First-principles data

Calculations on Sn2SeS (Pm) with M06-SX yield a photon energy at which the absorption coefficient reaches 10 μm⁻¹ of 1.670 eV, an optical reflectivity at a wavelength of 589 nm of 53.62 %, an index of refraction n for 589 nm light of 5.737, an optical constant k at λ = 589 nm of 2.023, an index of refraction n for 193 nm light of 1.061 and an optical constant k at λ = 193 nm of 2.270.

With r2SCAN meta-GGA, we obtain for a tin atom occupying a bismuth lattice site (SnBi) in Bi2Ba2O2Se3 (C2/m, #12) (1 of 6 replaced) a total spin moment m_s of the cell of 1 Bohr magnetons and a largest on-site spin moment of 0.110 Bohr magnetons.

With DFT (PBEsol), we obtain for a (11-20)-oriented Sn2Zn2CaBa surface (P-3m1, #164) (t_film = 9.3 Å) a WF of 3.3 eV.

With DFT (PBEsol), we obtain for a mercury atom occupying a zinc lattice site (HgZn) in ZnRh4Hf2Sc (R-3m, #166) (1 of 4 replaced) a ΔE_sub of 0.7 eV.

Calculations on a free-standing 2D crystal of ZrS2I2 (P-1, #2) (1 ML) with PET-OMAD-S+D3(BJ) (machine-learned potential) yield a formation energy of -1.2 eV per atom.

Calculations on Al2NiO4 (I41/amd, #141) with N12 yield a DOS within ~0.4 eV of E_F of 0.430 states/eV per atom, a spin polarization near E_F of -99.86 % and a largest on-site spin moment of 1.510 Bohr magnetons.

Calculations on As substituting for S in LuSBr (Pmmn) (1 in 8) with BEEF-vdW (remark: doubtful: it includes the strain energy of another functional's geometry) yield a ΔE_sub of 3.4 eV.

With DFT (PBEsol), we obtain for a (010)-oriented Cs2SiH2F4 surface (C2/m, #12) (t_film = 8.8 Å) an ionization energy of 5.7 eV.

Calculations on a slab cut parallel to the (101) plane of InAg2Sr2 (thickness ≈ 9 Å, indices referred to the ordered cell) with rev-vdW-DF2 yield a calculated energy gap of 0.0 eV.

With r2SCAN meta-GGA, we obtain for a neutral arsenic vacancy (VAs) (site 4 of 6) in Al3In4PAs6 (R3m, #160) (42-atom supercell, elemental reference states) a defect formation enthalpy ΔH_f of 2.5 eV.

Calculations on ScZr8 (P6/mmm) with DFT (PBEsol) yield a c33 of 208.5 GPa, a c44 of 38.62 GPa, a Poisson's ratio (Voigt–Reuss–Hill average) of 0.272, a longitudinal wave velocity of the polycrystalline aggregate of 5.083 km s⁻¹, a transverse acoustic velocity v_T in polycrystalline form of 2.843 km s⁻¹ and an elastic Debye temperature θ_D of 335.4 K.

With r2SCAN meta-GGA, we obtain for Ga3In2As3Sb2 (Imm2, #44) an a of 4.243 Å, a length of lattice vector b of 21.39 Å, a length of lattice vector c of 6.034 Å, a density of 5.501 g/cm^3, a mean nearest-neighbour distance of 2.544 Å and a shortest interatomic contact of 2.469 Å.

With DFT-LDA, we obtain for a free-standing 2D crystal of SnPbSe2 (R3m, #160) (2-layer) (remark: doubtful) a WF of 5.4 eV.

Calculations on a sheet of Hf3S4SeTe (Cm) (1 layer) with r2SCAN+D3(BJ) yield a formation energy of -1.6 eV per atom.

Calculations on a (100)-oriented URb2O4 surface (I4/mmm, #139) (t_film = 10.8 Å) with DFT (PBEsol) yield an ionization energy of 3.4 eV.

Measurements on HfN (Fm-3m) find a band gap of 0 eV (a metal, no gap). With MS-B86bl, we obtain for rock-salt HfN a calculated energy gap of 0.0 eV.